Computed values

crystal & space group & case & theory & result & lab value \\
\hline
intermetallic CsRbAgBi & Amm2 & - & PET-MAD-S 1.6 (machine-learned potential) & lowest optical phonon frequency at Γ (imaginary shown as negative) 29.43 cm⁻¹ & - \\
copper iron antimonide CuFeSb & P4/nmm & - & r²SCAN & lowest optical phonon frequency at Γ (imaginary shown as negative) 83.58 cm⁻¹ & - \\
higher manganese silicide Mn4Si7 & - & uniaxial [001] strain of +1.6% & HISS & electron band mass 1.18 m_e & - \\
hematophanite (Pb4Fe3O8Cl) & - & at a pressure of 3 GPa & mBEEF & electronic density of states near the Fermi level (within about 0.4 eV) 0.176 states/eV per atom; spin polarisation near the Fermi level -70.33 %; maximum atom-resolved spin moment 4.104 μ_B & Pb4Fe3O8Cl (P4/mmm) at ambient pressure: ordered moment 3.94 μB (for Fe, 10 K, neutron powder diffraction) \\
MnP-type IrSi & Pnma & +4.5% uniaxial strain along [010], other dimensions held & PBEsol & electronic density of states near the Fermi level (within about 0.2 eV) 0.515 states/eV per atom; energy difference ΔE with respect to the unstrained lattice 18.58 meV atom⁻¹; uniaxial stress (tension positive) 8.704 GPa & - \\
intermetallic SrPd5Ga2 & Immm & (100) biaxial strain, ε = +1.2% & r²SCAN & lattice constant a 3.934 Å; unit cell dimension b 7.162 Å; length of lattice vector c 10.26 Å; ρ_calc 8.726 g/cm³; ⟨dNN⟩ 2.570 Å; minimum distance from Sr to its nearest neighbors 3.305 Å & - \\
NaNdO2 & R-3m & at 9 GPa & MS1 & maximum atom-resolved spin moment 2.613 μ_B & - \\
ScAuPd & P4/mmm & - & r²SCAN & electronic density of states near the Fermi level (within about 0.2 eV) 0.544 states/eV per atom; Hill shear modulus 40.00 GPa; polycrystalline Young's modulus (Hill) 109.1 GPa; c11 151.2 GPa; c12 127.7 GPa; c13 108.1 GPa & - \\